[r2SCAN] K2CdSiTe4 (I-42m), +3.6% [110]/[001] shear strain: static k value = 10
[r2SCAN] Fr2AgYBr2Cl4 (I4/mmm): static k value = 9
[r2SCAN] HfZr2CN2 (I4mm): mean atomic volume = 12 Å3/atom
[PET-MAD-S 1.6+D3(BJ) (machine-learned potential)] FrBe2BO3F2 (R32), under biaxial strain of +2% in the (0001) plane: mean atomic volume = 14 Å3/atom
[PBEsol] Pt4Ni (I4/m): calculated Eg = 0.0 eV
[DD-RSH-CAM] TlYS2 (R3m), on the lattice of CsYS2: calculated Eg = 2.6 eV
[PET-OMAD-S (machine-learned potential)] V3Mo (Fm-3m): polycrystalline transverse sound velocity = 1.808 km s⁻¹, Debye temperature ΘD from the average sound velocity = 257.4 K
[HSE06] WV3N4 (P3m1): lowest Γ-point phonon frequency excluding acoustic modes (imaginary reported as negative) = 52.57 1/cm
[HISS+SOC] NbSbP2O10 (P4mm), under biaxial strain of -0.8% in the (001) plane: calculated min. direct gap = 4.659 eV
[SG4] Zr2Sn (Cmmm): mean atomic volume = 22 Å3/atom
[r2SCAN] Zr3RhGa5 (P-62m): average DOS within approximately ±0.2 eV of the Fermi level = 0.354 states/eV per atom
[LDA] defect chalcopyrite MnGa2S4: formation enthalpy = -0.8 eV/atom
[optPBE-vdW] CaPb2SnTe4 (P2/m), under uniaxial strain of +2.4% in the [001] direction: mean atomic volume = 35 Å3/atom
[HSE06] Ga4NP2As (R3m), at 6 GPa: mean atomic volume = 18 Å3/atom
[PET-OMat-S+D3(BJ) (machine-learned potential)] Be4Zn4S7Se (P3m1): lowest Γ-point phonon frequency excluding acoustic modes (imaginary reported as negative) = 39.58 1/cm
[PBEsol] Rb2K2AuICl2 (P2/m): calculated Eg = 3.1 eV
[vdW-DF-cx] Sr3SeTe2 (C2/m): mean atomic volume = 34 Å3/atom
[PBEsol] B4NP2As (Pmm2): K0 = 184 GPa
[LDA] BeGePAs (Cc): hole effective mass mh* harmonically averaged over directions = 0.217 m_0
[mBEEF] Ti2PdSi2 (Immm): mean atomic volume = 15 Å3/atom
[PBEsol+DMFT] La2NiO2 (I4/mmm), in the La2NiN2 lattice: maximum PM-phase persistent d-shell moment = 0.090 Bohr magnetons, largest equal-time local magnetic moment of any d shell = 0.933 Bohr magnetons, quasiparticle mass enhancement = 1.080
[LDA (VWN)] Nb2CSi (P6_3/mmc): average DOS within approximately ±0.2 eV of the Fermi level = 0.356 states/eV per atom
[r²SCAN+D3(BJ)-ATM] Mg2In2S2Se3 (P-3m1): mean atomic volume = 24 Å3/atom
[LDA] BeSe (P4/nmm), -0.5% uniaxial strain along [100] (remark: without LO-TO splitting): highest-frequency Γ mode without LO–TO splitting = 624 1/cm [expt.: BeSe (F-43m): highest zone-centre phonon = 501 cm⁻¹ (film, Raman scattering)]
[MS-B86bl] Cr2Mn3Al (P4/mmm), (001) plane strained biaxially by +3%, remaining dimensions unchanged: average DOS within approximately ±0.2 eV of the Fermi level = 0.450 states/eV per atom, E(ε) − E(0) = 30.26 meV atom⁻¹, mean in-plane normal stress in the tension-positive convention = 13.98 GPa
[PBEsol] MnTiF6 (Fm-3m), [111] axis strained by +2%, remaining dimensions unchanged (remark: without LO-TO splitting): highest-frequency Γ mode without LO–TO splitting = 603 1/cm
[r2SCAN] Zr4Ta4Si3Ge (I4mm): mass density = 9.425 g/cm3, average nearest-neighbor distance ⟨dNN⟩ = 2.748 Å, unit-cell edge length a = 5.423 Å, c lattice constant = 14.92 Å, mean bond length at the Ge site for 9-fold coordination = 2.789 Å, mean bond length at the Si site for 9-fold coordination = 2.773 Å
[HSE06+D3] OsO4 (I-42m): lowest Γ-point phonon frequency excluding acoustic modes (imaginary reported as negative) = 81.83 1/cm
[MACE-MPA-0 (machine-learned potential)] Be2CdZn2S5 (R3m), +1% biaxial strain in the (11-20) plane: E(ε) − E(0) = 1.690 meV atom⁻¹, mean in-plane normal stress in the tension-positive convention = 1.419 GPa
[MACE-MPA-0 (machine-learned potential)] CaMg2Cd3 (P4/mmm): Hill-averaged shear modulus GH = 14.99 GPa, VRH-averaged elastic modulus E = 39.10 GPa, elastic stiffness coefficient c11 = 38.90 GPa, elastic stiffness coefficient c12 = 28.85 GPa, elastic stiffness coefficient c13 = 29.40 GPa, elastic stiffness coefficient c33 = 48.89 GPa
[HSE06] ZnO (P3m1): mean atomic volume = 12 Å3/atom [expt.: ZnO (P63mc): volume = 11.90 Å³/atom (298 K, diffraction)]
[WC] Y2ZrScP2 (Immm), -1.6% biaxial strain in the (001) plane: mean atomic volume = 20 Å3/atom